DFT-PBE run on TaMoS4, sheet finished: electron work function = 6.0 eV
DFT-PBE run on Hg5Se2Te3 [I-4m2] finished: B_0 = 37 GPa
DFT (LDA) run on Ti2SiGe [Pmmm] finished: density of electronic states g(E) within roughly 0.2 eV on either side of the Fermi level = 0.583 states/eV per atom
DFT (LDA) run on SrO [P4/nmm] finished: lowest ω_opt(Γ) (< 0 if imaginary) = 136.9 1/cm
MACE-MPA-0 (machine-learned potential) run on Cs6OCl4 [R-3c] finished: volume per atom = 41 Å3/atom [observed: volume = 38.18 Å³/atom (diffraction)]
SevenNet-0 (machine-learned potential) run on CdZnNI [R3m] finished: heat of formation = 0.1 eV per atom
PET-OMat-S (machine-learned potential) run on Al5P2As3 [R3m], -1% biaxial strain in the (0001) plane finished: E(ε) − E(0) = 2.379 meV atom⁻¹, average in-plane normal stress (+ tensile, − compressive) = -1.700 GPa
DFT-PBE run on PbSiC2 [P-4m2], on the lattice of SnSiC2 (remark: without LO-TO splitting) finished: maximum zone-center phonon frequency (no LO-TO splitting) = 726 1/cm
DFT-r2SCAN run on MnSi [P63/mmc], started as NiAs type finished: density of electronic states g(E) within roughly 0.2 eV on either side of the Fermi level = 0.581 states/eV per atom, avg. Fermi velocity v_F = 4.022 10⁵ m/s, DOS spin polarization near E_F = -21.90 %, largest on-site spin moment = 2.226 μB [observed: MnSi (P213): ordered moment = 0.4 μB (for Mn, roughly, in the limit of 0 K)]
MACE-MPA-0 (machine-learned potential) run on TiHf2NbO8 [Cmmm], +0.8% biaxial strain in the (001) plane finished: E(ε) − E(0) = 1.302 meV atom⁻¹, average in-plane normal stress (+ tensile, − compressive) = 2.153 GPa
DFT-PBE run on LiCo2O4 [P2/m] finished: shortest O nearest-neighbour distance = 1.883 angstrom, maximum first-shell O–neighbour separation r_max = 2.143 angstrom
PET-MAD-S 1.6+D3(BJ) (machine-learned potential) run on In3GaSe2S2 [P3m1] (remark: without LO-TO splitting) finished: maximum zone-center phonon frequency (no LO-TO splitting) = 298 1/cm